Calculations on Pb2ReO4F3 (P1) with r²SCAN+rVV10 yield a volume of 15.1 Å³/atom.
With DFT-HSE06, we obtain for TbBS3 (P63/m) (remark: 4f levels left out) a calculated least direct gap of 2.86 eV.
Calculations on GeAsTe (R-3m) with r²SCANh yield a net moment of 0.00 μB/atom.
Calculations on CrBr3 (Pm-3m) with r²SCAN+U yield a net moment of 0.00 μB/atom. Experiment gives CrBr3 (phase not stated) a saturation moment per atom of 0.75 μB (ground state).
With DFT-PBE, we obtain for Gd2CCl2 (P-3m1) a net moment of 2.80 μB/atom.
With DFT-r2SCAN, we obtain for CoAuCl3 (R-3c) a largest atomic moment of 2.56 μB, a magnetisation of 0.00 T and a lead of parallel spins over the best other order of -61 meV per magnetic atom.
With DFT-HSE06, we obtain for CaWN2 (P63/mmc) a calculated least direct gap of 1.58 eV.
Calculations on hexagonal YAlO3 (P63/mmc) with DFT-PBE yield a bulk modulus of 171 GPa. In experiments on YAlO3 (Pnma), the bulk modulus is 192 GPa (isothermal equation of state from diffraction to 8.8 GPa).